DFT results

Formula & Symmetry & Case & Functional & Remark & V/N [Å³/atom] & expt. \\
\hline
Au2BaSc & P4/mmm & - & AM05 & - & 24 & - \\
AgCuHgSnTe4 & I-4 & pressure: 8 GPa & PET-OMAD-S (machine-learned potential) & - & 28 & - \\
O8SnTi3 & Immm & - & MACE-MPA-0+D3(BJ) (machine-learned potential) & - & 11 & - \\
AgCdCuSSe3Sn & P1 & - & LDA & - & 24 & - \\
C3TaZr2 & P-3m1 & - & HSE06 & - & 12 & - \\
GeSr2Zn3 & Pmm2 & - & PET-OMat-S (machine-learned potential) & - & 26 & - \\
ordered GaP0.5As0.25Sb0.25 & P-4m2 & - & r2SCAN & - & 23 & - \\
BaMnO6W & P312 & +1% uniaxial deformation along [11-20] & CHGNet 0.3.0 (machine-learned potential) & - & 15 & - \\
MoPt2-type Pt2V & - & - & HSEsol & - & 14 & volume = 14.39 Å³/atom (diffraction) \\
As2B3Sb & Imm2 & - & PET-OMat-S (machine-learned potential) & - & 15 & - \\
Cl3RbV & P63/mmc & - & MACE-MPA-0 (machine-learned potential) & not the ground state & 27 & volume = 25.77 Å³/atom (diffraction) \\
Al3Ba & Pmmm & - & r2SCAN & - & 24 & - \\
SnSrTe4Tl2 & I-42m & - & HSE06 & - & 36 & - \\
ScZrRuIr & F-43m & - & r2SCAN+rVV10 & - & 17 & - \\
ScB2C2 & I4/mcm & - & rev-vdW-DF2 & - & 9 & - \\
InIrMgZr & F-43m & - & HSE06 & - & 18 & - \\